Calculated properties

PBE run on Zr2Pd5Zn5 (space group Cm), -0.8% biaxial strain in the (001) plane finished: average DOS within approximately ±0.4 eV of the Fermi level = 0.516 states/eV per atom, total energy per atom referenced to zero strain = 1.226 meV/atom, half-trace of the in-plane stress tensor (compression negative) = -1.595 GPa
PBE run on L21 FeCo2Si finished: ΔH_f = -0.36 eV per atom; vs experiment: formation enthalpy -154 kJ/mol, or -0.398 eV/atom (powder, 298 K, high-temperature direct synthesis calorimetry)
PBEsol run on AlGa2P2As (space group P3m1, #156), at 2 GPa finished: theoretical E_g (direct) = 1.560 eV
PBE run on Mn3Fe3Sn2 (space group P-6m2), +3% biaxial strain in the (0001) plane, other dimensions held (remark: doubtful: the cell may not be fully relaxed) finished: net magnetization = 1.80 μB per atom
LDA run on hcp Cu (space group P63/mmc) finished: average DOS within approximately ±0.2 eV of the Fermi level = 0.314 states/eV per atom, average band velocity magnitude at E_F = 9.802 10⁵ m/s
PET-MAD-S 1.6 (machine-learned potential) run on NbTa5N6 (space group Cm, #8), +1% uniaxial strain along [100] finished: total energy per atom referenced to zero strain = 1.352 meV/atom, uniaxial normal stress (compression negative) = 3.818 GPa
LDA (VWN) run on 3R-MoS2 (space group R3m, #160) finished: theoretical E_g (direct) = 1.781 eV
SevenNet-l3i5 (machine-learned potential) run on La4N2Te3 (space group Pnnm, #58) finished: ΔH_f = -1.64 eV per atom
PBE run on Sn2Si4C5Ge (space group P3m1) finished: average DOS within approximately ±0.4 eV of the Fermi level = 0.117 states/eV per atom
PBE run on ordered Sn0.75Si0.25 (space group P-4m2, #115) finished: unit cell dimension a = 4.494 Å, lattice constant c = 6.370 Å, theoretical density = 4.959 g cm⁻³, mean nearest-neighbour distance = 2.717 Å, minimum first-shell coordination distance d_min of Sn = 2.677 Å, distance from Sn to its farthest first-shell neighbor = 2.835 Å
PET-MAD-S 1.6 (machine-learned potential) run on ordered Si0.5Ge0.5 (space group F-43m, #216), on the lattice of SiSn (remark: without LO-TO splitting) finished: ω_max(Γ) = 318 1/cm; vs experiment: Si0.5Ge0.5 (diamond-type random alloy, Fd-3m): highest zone-centre phonon 490 cm⁻¹ (film, 300 K, Raman scattering)
PBEsol run on ordered W0.5Mo0.5S2, two-dimensional (2D) nanosheet finished: mean in-plane stiffness (2D Young's modulus) = 140.5 N/m
PET-MAD-S 1.6 (machine-learned potential) run on Au7In3Sn2Bi3 (space group P3m1), -0.5% biaxial strain in the (0001) plane finished: total energy per atom referenced to zero strain = 0.102 meV/atom, half-trace of the in-plane stress tensor (compression negative) = -0.126 GPa
PBE run on SnHfS4, two-dimensional (2D) nanosheet finished: EA = 6.25 eV
PBEsol run on NbLiCl6, two-dimensional (2D) nanosheet finished: EA = 5.26 eV
PBE run on WMgSr2Se6 (space group I4/m, #87) (remark: doubtful: it includes the strain energy of another functional's geometry) finished: ΔH_f = -0.98 eV per atom
PBEsol run on FeSi-type RuSi, +1.5% biaxial strain in the (001) plane finished: theoretical density = 8.197 g cm⁻³, mean nearest-neighbour distance = 2.385 Å, minimum first-shell coordination distance d_min of Ru = 2.385 Å, distance from Ru to its farthest first-shell neighbor = 2.897 Å, out-of-plane strain normal to (001) = -1.504 %; vs experiment: unstrained RuSi (cubic, T^4, P213): density 8.3 g/cm³
r2SCAN run on InSc2YN4 (space group R-3m, #166), -1.2% uniaxial strain along [0001] finished: hole effective mass (harmonic mean over directions) = 0.560 mₑ
PBEsol run on WZrO5 (space group Pm, #6), -1.5% biaxial strain in the (100) plane finished: half-trace of the in-plane stress tensor (compression negative) = -3.442 GPa
PET-OMat-S (machine-learned potential) run on ordered Sn0.75Ge0.25Te0.75Se0.25 (space group R3m, #160), -1% biaxial strain in the (0001) plane finished: total energy per atom referenced to zero strain = 0.698 meV/atom, half-trace of the in-plane stress tensor (compression negative) = -0.365 GPa
MACE-MPA-0 (machine-learned potential) run on AgPt2IrMo4 (space group Pmm2, #25) finished: arithmetic mean of the Voigt and Reuss shear moduli = 106.5 GPa, modulus of elasticity (Hill average) = 282.3 GPa, ν_H = 0.326, polycrystalline longitudinal sound velocity = 5.337 km s⁻¹, transverse sound velocity v_t of the polycrystalline aggregate = 2.713 km s⁻¹, Debye temperature from elastic constants = 363.8 K
PBEsol run on GeSi2O6 (space group C2, #5), +2.4% biaxial strain in the (001) plane (remark: doubtful) finished: hole effective mass (harmonic mean over directions) = 3.323 mₑ
vdW-DF2 run on NbHfSrBaO6 (space group Pmmm, #47) finished: ΔH_f = -3.50 eV per atom
HSE06@PBE run on CsRbGeF6 (space group P3m1, #156) finished: theoretical E_g (direct) = 8.103 eV